Computed values

* RhZnZr (No. 129): HSEsol atomic volume 15.9 Å³/atom
* Cu5Mg (No. 191): r²SCAN+rVV10 atomic volume 13.5 Å³/atom
* Al2Ga3N4P (No. 8), +2% biaxial strain in the (010) plane: HSE atomic volume 12.8 Å³/atom
* cubic cadmium peroxide, -2.4% biaxial strain in the (110) plane: vdW-DF-C09 strain-induced change in total energy 6.650 meV per atom, average in-plane stress (tensile positive) -3.493 GPa
* CuPd7 (No. 225): HSE (remark: without LO-TO splitting) highest-frequency Γ mode without LO–TO splitting 235 1/cm
* C49 titanium disilicide, +1% biaxial strain in the (100) plane: SevenNet-0 (machine-learned potential) strain-induced change in total energy 1.362 meV per atom, average in-plane stress (tensile positive) 1.471 GPa
* Al6As2P3Sb (No. 156): PET-MAD-S 1.6 (machine-learned potential) C44 33.55 GPa, ν (Hill average) 0.264, calculated Vickers hardness (empirical relation) 5.967 GPa, longitudinal sound velocity v_l (polycrystalline) 6.200 km s⁻¹, polycrystalline shear wave velocity 3.509 km s⁻¹, Debye temperature derived from elastic moduli 410.3 K
* Na3AuTe2 (R-3c): WC B_0 21 GPa
* Y2NbVO8 (I-4): GGA-PBEsol atomic volume 11.9 Å³/atom
* In3Al4P7 (R3m), +3.6% uniaxial strain along [1-100]: GGA-PBEsol average lateral strain -0.937 %
* magnesium metavanadate (No. 12), -3.6% uniaxial strain along [100], other dimensions held: GGA-PBEsol (remark: doubtful: a label or description may not fit the structure that was computed; without LO-TO splitting) highest-frequency Γ mode without LO–TO splitting 1004 1/cm [observed: unstrained MgV2O6 (C2/m): highest zone-centre phonon = 925 cm⁻¹ (powder, Raman)]
* CuTa (No. 63): MACE-MPA-0 (machine-learned potential) lowest Γ-point phonon frequency excluding acoustic modes (imaginary reported as negative) 65.28 1/cm